| Crystal | Space group | System | Theory | Remark | Result | lab value |
|---|---|---|---|---|---|---|
| ordered Sn₀.₅Ge₀.₅ | P3m1 | (0001) biaxial strain, ε = -2.4% | DFT-PBEsol | - | cell parameter a 4.205 angstrom; length of lattice vector c 14.44 angstrom; ρ 5.748 g/cm3; mean distance to the closest neighbouring atom 2.587 angstrom; shortest Sn nearest-neighbour distance 2.604 angstrom; d_max from Sn to its first coordination shell 2.792 angstrom | - |
| GeSi5N8 | Pm | +1% biaxial strain in the (001) plane | DFT-PBEsol | - | average volume per atom 10.9 Å³ per atom | - |
| Pb6Ge5Sn | P3m1 | - | DFT-PBEsol | - | formation enthalpy 0.20 eV/atom | - |
| Na₄SrSe₂I₂ | P4/mmm | - | DFT-PBEsol | without LO-TO splitting | highest phonon wavenumber at q = 0 (without LO–TO splitting) 256 cm-1 | - |
| rutile TiO₂ | P4₂/mnm | under +2.25% shear between [100] and [001] | GW (G0W0@PBE) | - | calculated direct band gap 3.197 eV | unstrained TiO2 (rutile, P42/mnm): smallest direct gap 3.2 eV |
| ScGa2AlO6 | R3 | +3% biaxial strain in the (0001) plane, other dimensions held | HSEsol | - | calculated electronic band gap 4.61 eV | - |
| Ca3Au8 | Im-3m | at 1.5 GPa | SCAN | - | electronic DOS in a window of about ±0.4 eV centered on the Fermi energy 0.384 states/eV per atom | - |
| Cu | - | - | DFT-r2SCAN | - | stiffness matrix element C44 91.43 GPa | C44 75.6 GPa (single crystal, 300 K, ultrasonic pulse-echo) |